Computed values

rhombohedral Ni9N (R3, no. 146) by r2SCAN => formation energy 0.05 eV/atom
Fe3Rh4 (R-3) by r2SCAN => shear modulus of elasticity 67 GPa, E-modulus 183 GPa
FeGa3 (P63/mmc) by r2SCAN => volume 14.7 Å3/atom; vs experimental value: FeGa3 (P42/mnm): volume = 16.07 Å³/atom (diffraction)
monoclinic Cr2V2O2(BO4)(PO4) (C2, no. 5) by r2SCANh => volume 10.2 Å3/atom
Cr2IrO6 (P42/mnm) by r2SCAN => B0 256 GPa
monoclinic TiPdAu3(31-1) surface (Cm, no. 8) by r2SCAN => surface energy γ 1.45 J/m²
defect chalcopyrite ZnGa2Se4 by an optimally tuned hybrid with spin-orbit coupling => calculated bandgap energy 2.84 eV; vs experimental value: band gap = 2.2 eV (defect chalcopyrite, 298 K, approximate)
triclinic Rb2K4NaMg8Ga8NH2O2F48 (P1, no. 1) by r2SCAN => formation energy -3.08 eV/atom
monoclinic La3V4O12 (Pm, no. 6), double counting: fixed, bands: r2scan, kelvin: 600 by r2SCAN+DMFT at 600 K with a fixed double counting => share of the density of states projected onto magnetic ions at the poorer gap edge in dynamical mean-field theory (0 if there is no gap or a wide band sets it) 0.00 %
CuCoAuSe3 (P3m1) by PET-MAD, harmonic, on a structure that the potential relaxed and DFT didn't => frequency of the softest zone-centre optic mode with a machine-learning interatomic potential (negative when imaginary) 44 cm⁻¹, maximum phonon frequency at Γ from a machine-learned interatomic potential (no NAC) 294 cm⁻¹, lowest phonon frequency at cell-doubling wavevectors from a machine-learning potential (negative if imaginary) 20 cm⁻¹, most negative phonon frequency (MLIP, 0 if no imaginary modes) 0 cm⁻¹, maximum phonon frequency (machine-learning potential) 294 cm⁻¹, average phonon frequency from a machine-learning interatomic potential 169 cm⁻¹
monoclinic CuNi3O4 (C2/m, no. 12) by r2SCAN+U => calculated minimum direct band gap 1.56 eV
orthorhombic Co4NiIr5 (Amm2, no. 38) by r2SCAN => largest local moment 2.19 Bohr magnetons, magnetization 1.08 T, abs(P(EF)) 35 %, E(lowest non-FM order) − E(FM) 81 meV per magnetic atom
orthorhombic CaIn2 (Imma, no. 74) by r2SCAN => mass per unit volume 5.47 g/cc, energy relative to competing phases 61 meV per atom, atomization energy per atom 2.83 eV/atom, Fermi-level density of states 0.35 per eV per atom
monoclinic Ag4Cu5O10 (C2/m, no. 12) by r2SCAN => B0 131 GPa
trigonal ScBePS (P3m1, no. 156) by r2SCAN+rVV10 => shear modulus of elasticity 65 GPa, E-modulus 159 GPa
tetragonal Al2BiSb (I-42d, no. 122) by r2SCAN+rVV10 => mass per unit volume 5.24 g/cc, energy relative to competing phases 14 meV per atom, atomization energy per atom 3.31 eV/atom